Calculations on ordered Cd<sub>0.75</sub>Zn<sub>0.25</sub>Se<sub>0.25</sub>Te<sub>0.75</sub> [Pmm2] with r2SCAN (remark: without LO-TO splitting) yield an ω<sub>max</sub>(Γ) of 182 cm-1.
Experiment gives C2N2 (Pbca) at ambient pressure a highest zone-centre phonon of 2340 cm⁻¹ (20 K, Raman spectroscopy). With r²SCAN+D3(BJ), we obtain for C<sub>2</sub>N<sub>2</sub> (oxalonitrile) [Pbca] (at 4 GPa) (remark: without LO-TO splitting) an ω<sub>max</sub>(Γ) of 2418 cm-1.
Calculations on Sn2CuIn [P4/mmm] with MACE-MPA-0 (machine-learned potential) (remark: without LO-TO splitting) yield an ω<sub>max</sub>(Γ) of 121 cm-1.
Calculations on ZnSc<sub>2</sub>HfO<sub>6</sub> [R-3] with r2SCAN (remark: without LO-TO splitting) yield an ω<sub>max</sub>(Γ) of 662 cm-1.
Calculations on AgPt [P4/nmm] (on the lattice of RuPt) with PBEsol (remark: without LO-TO splitting) yield an ω<sub>max</sub>(Γ) of 249 cm-1.
With PET-MAD-S 1.6 (machine-learned potential), we obtain for Sr6SeTe3S2 [C2] (remark: without LO-TO splitting) an ω<sub>max</sub>(Γ) of 206 cm-1.
Calculations on Mg2Zn3SSe4 [R3m] (+1.6% biaxial strain in the (10-10) plane) with HSE06 (remark: without LO-TO splitting) yield an ω<sub>max</sub>(Γ) of 328 cm-1.
Calculations on ordered Cs<sub>1.5</sub>Rb<sub>0.5</sub>N<sub>3</sub>Br [P4] with PBEsol (remark: without LO-TO splitting) yield an ω<sub>max</sub>(Γ) of 2094 cm-1.
With r2SCAN, we obtain for CsKAuP [P2<sub>1</sub>/m] (at 4 GPa) (remark: without LO-TO splitting) an ω<sub>max</sub>(Γ) of 338 cm-1.
Calculations on CaHfAu2 [P4/mmm] with PET-OMat-S (machine-learned potential) (remark: without LO-TO splitting) yield an ω<sub>max</sub>(Γ) of 177 cm-1.
With PBEsol, we obtain for VPd3 [Pm-3m] (+0.8% biaxial strain in the (111) plane) (remark: not the ground state; without LO-TO splitting) an ω<sub>max</sub>(Γ) of 220 cm-1.
With r2SCAN, we obtain for ScCdPd<sub>4</sub> [F-43m] (on the lattice of ScCdNi4) (remark: without LO-TO splitting) an ω<sub>max</sub>(Γ) of 508 cm-1.
Calculations on Mg2Sc2Cu [I4/mmm] (-1% uniaxial strain along [100]) with r2SCAN (remark: without LO-TO splitting) yield an ω<sub>max</sub>(Γ) of 265 cm-1.
With MEAM (force field), we obtain for Si<sub>5</sub>C [P3m1] (at 2 GPa) (remark: without LO-TO splitting) an ω<sub>max</sub>(Γ) of 836 cm-1.
Calculations on LiMgN<sub>3</sub>O<sub>6</sub> [R3m] with r2SCAN (remark: without LO-TO splitting) yield an ω<sub>max</sub>(Γ) of 1442 cm-1.
With r2SCAN, we obtain for NbNiCuAl [F-43m] (remark: without LO-TO splitting) an ω<sub>max</sub>(Γ) of 292 cm-1.
Calculations on Pd2In3 [P-3m1] with PET-OMat-S (machine-learned potential) (remark: without LO-TO splitting) yield an ω<sub>max</sub>(Γ) of 169 cm-1.
With PBEsol, we obtain for ordered KLi<sub>2</sub>P<sub>0.5</sub>Sb<sub>0.5</sub> [Pmm2] (remark: without LO-TO splitting) an ω<sub>max</sub>(Γ) of 451 cm-1.
With HSE06+D3, we obtain for Te<sub>2</sub>Se [P6<sub>3</sub>mc] (remark: without LO-TO splitting) an ω<sub>max</sub>(Γ) of 211 cm-1.
With r2SCAN, we obtain for Cu<sub>2</sub>SnS<sub>3</sub> (dicopper tin trisulfide) [Imm2] (at 3 GPa) (remark: without LO-TO splitting) an ω<sub>max</sub>(Γ) of 367 cm-1.
Calculations on SrMgBeN<sub>2</sub> [I4mm] with PBEsol (remark: without LO-TO splitting) yield an ω<sub>max</sub>(Γ) of 1235 cm-1.
Calculations on La3CoSn [Pm-3m] (+1.6% biaxial strain in the (111) plane, other dimensions held) with PBEsol (remark: without LO-TO splitting) yield an ω<sub>max</sub>(Γ) of 125 cm-1.
With r2SCAN, we obtain for MnTiF<sub>6</sub> (manganese fluorotitanate) [Fm-3m] (+1% uniaxial strain along [111]) (remark: without LO-TO splitting) an ω<sub>max</sub>(Γ) of 639 cm-1.
Calculations on AlB<sub>4</sub>N<sub>5</sub> [I-4] (at 8 GPa) with r2SCAN (remark: without LO-TO splitting) yield an ω<sub>max</sub>(Γ) of 1071 cm-1.